DFT results

Formula	Symmetry	Case	Functional	Remark	Result	observed
PtSnTe	Pca21	-	r²SCAN	-	volume 23.4 Å³/atom	-
ScO2	C2/m	-	Boltzmann equation in r2SCAN	-	share of the lattice thermal conductivity that is tunnelling between modes at 300 K by the Boltzmann equation in r2SCAN 1.03 %; ratio of the best direction's lattice thermal conductivity to the worst's at 300 K by the Boltzmann equation in r2SCAN 1.18; lattice thermal conductivity in its worst direction at 300 K by the Boltzmann equation in r2SCAN 22.35 W/(m K); mean width of the phonons, as a share of their frequency, in r2SCAN at 300 K 0.8 %; mean lattice thermal conductivity at 300 K by the Boltzmann equation in r2SCAN 24.40 W/(m K)	-
(201) Zn3Sn2O7 surface	Cmc21	-	r²SCAN	may be polar	surface energy 1.54 J/m2	-
CoZn4	I4/m	-	r²SCAN	-	shear modulus 53 GPa; Young's modulus 138 GPa	-
Hg4TeS3	R3m	-	r2SCAN+rVV10	-	density 7.68 g/cm³; energy above competing phases 63 meV/atom; cohesive energy 2.00 eV/atom; states at Fermi level 0.08 per eV per atom	-
Mg3HgTe4	I-42m	temperature: 900, bands: hse06, carriers: holes, doping: 19	r2SCAN's bands fitted to HSE06's (with spin-orbit coupling)	-	band gap of the bands used, in HSE06 with spin-orbit coupling 2.03 eV	-
SrNdGaO4	I4mm	-	BEEF-vdW	4f levels left out	computed band gap 3.67 eV	-
Bi2InSe4	R-3m	-	r2SCAN+rVV10	-	formation energy -0.44 eV/atom	-
AgZn2GaSe2S2	Cm	-	HSE	-	computed least direct gap 1.46 eV	-
ZrPtSn	F-43m	-	r2SCAN+rVV10	-	bulk modulus 151 GPa	-
SnSe	R3m	-	r2SCAN+rVV10	-	volume 27.0 Å³/atom	SnSe (Fm-3m): volume = 27.27 Å³/atom (diffraction)
TbFe2Al	P-3m1	-	r²SCAN	4f moments left out	largest atomic moment 2.69 μB; magnetisation 0.75 T; size of the spin polarisation at Fermi level 28 %; lead of parallel spins over the best other order 11 meV per magnetic atom	-